## Ca₂Rh₃Zn intermetallic (R-3m)
SOGGA results
V/N: 17.2 A^3/atom

## Pr2Fe2O3Se2 (I4/mmm)
GGA-PBEsol results
V/N: 15.4 A^3/atom

## MoAg₇ intermetallic (I4/mmm)
GGA-PBEsol results
remark: not the ground state; doubtful
V/N: 16.8 A^3/atom

## NaO₂I (C2/c)
r²SCAN results
V/N: 16.5 A^3/atom

## BaHgPb (P63/mmc)
r²SCAN results
V/N: 35.6 A^3/atom

## In3P2As (Immm)
GGA-PBEsol results
V/N: 21.1 A^3/atom

## Ba₄AsS₃ (Pm-3m), ε_biax = +3.6% in the (111) plane
PET-MAD-S 1.6 (machine-learned potential) results
V/N: 35.5 A^3/atom

## Mo₈Cr intermetallic (I4/mmm), ε_biax = +1% in the (001) plane
PET-OMAD-S (machine-learned potential) results
V/N: 15.1 A^3/atom

## MgCu2-type PuNi₂
MACE-MPA-0 (machine-learned potential) results
V/N: 15.1 A^3/atom
measured: volume = 15.29 Å³/atom (diffraction)

## aluminum tantalum oxide (AlTaO₄) (Cmc2₁)
GGA-PBEsol results
V/N: 11.9 A^3/atom
measured: AlTaO4 (C2/m): volume = 11.73 Å³/atom (diffraction)

## 1T-HfSe₂ (P-3m1), -1.5% [0001] uniaxial strain
optB88-vdW results
V/N: 25.0 A^3/atom

## Co₄Ag₃Al intermetallic (Cm), nonmagnetic calculation
GGA-PBEsol results
V/N: 12.9 A^3/atom

## niobium cobalt germanide (NbCo₄Ge₆) (I-42m)
PET-OMat-S (machine-learned potential) results
V/N: 14.9 A^3/atom

## BeCu₂GeS₄ (I-4)
LDA results
V/N: 16.4 A^3/atom

## alpha-B (R-3m), +0.8% uniaxial strain along [11-20]
MACE-MPA-0 (machine-learned potential) results
V/N: 7.2 A^3/atom
measured: unstrained B (R-3m): volume = 7.32 Å³/atom (diffraction)

## scandium indium oxide (Sc₃InO) (Pm-3m)
r²SCAN results
V/N: 17.5 A^3/atom

## strontium hafnium platinum oxide (Sr₂HfPtO₆) (Fm-3m), at a pressure of 10 GPa
HSE results
V/N: 12.3 A^3/atom

## calcium chromium manganese phosphide (CaCrMnP₂) (I-4m2)
GGA-PBEsol results
V/N: 14.8 A^3/atom

## barium strontium titanium oxide (Ba₃Sr₅Ti₈O₂₄) (P4/mmm)
PET-OMat-S+D3(BJ) (machine-learned potential) results
V/N: 12.3 A^3/atom

## Ag₅SbS₄ (C2/m)
GGA-PBEsol results
V/N: 19.2 A^3/atom
measured: Ag5SbS4 (Cmc21): volume = 20.87 Å³/atom (diffraction)

## HfMn₂Ni₉ intermetallic (P4/mmm), -0.75% [100] uniaxial strain
GGA-PBEsol results
V/N: 11.3 A^3/atom

## SrCa3Hf4Sb8 (R-3m), at 4 GPa
PET-MAD-S 1.6 (machine-learned potential) results
V/N: 26.6 A^3/atom

## MnPt₂Co₃ intermetallic (C2/m), +0.75% [010] uniaxial strain
r²SCAN results
remark: doubtful
V/N: 13.3 A^3/atom

## iron titanium silicide (Fe₄Ti₃Si) (Im-3m), at a pressure of 15 GPa
PET-OMat-S (machine-learned potential) results
V/N: 11.4 A^3/atom

## elpasolite K₂LiAlH₆
r²SCAN results
V/N: 11.7 A^3/atom

## Eu₂Zn₇Al intermetallic (P-4m2), +1% [110] uniaxial strain
GGA-PBEsol results
V/N: 18.6 A^3/atom

## Zr3Ti2VCu2 (C2)
r²SCAN results
V/N: 17.5 A^3/atom

## MgZrTe2 (P63/mmc), at 0.5 GPa
TM results
V/N: 24.4 A^3/atom

## Hf₃Fe₂Ni intermetallic (I4/mmm), I4/mmm atomic arrangement with 56% mixed pairs
GGA-PBEsol results
V/N: 15.1 A^3/atom

## Ti₆MnCo intermetallic (Cmmm)
r²SCAN results
V/N: 15.0 A^3/atom

## SrSnO3 (Imma), +3.6% uniaxial strain along [010]
HSE results
V/N: 13.5 A^3/atom
measured: unstrained SrSnO3 (Pnma): volume = 13.13 Å³/atom (diffraction)

## lead tin selenide (Pb₃SnSe₄) (C2/m)
HSE results
V/N: 28.8 A^3/atom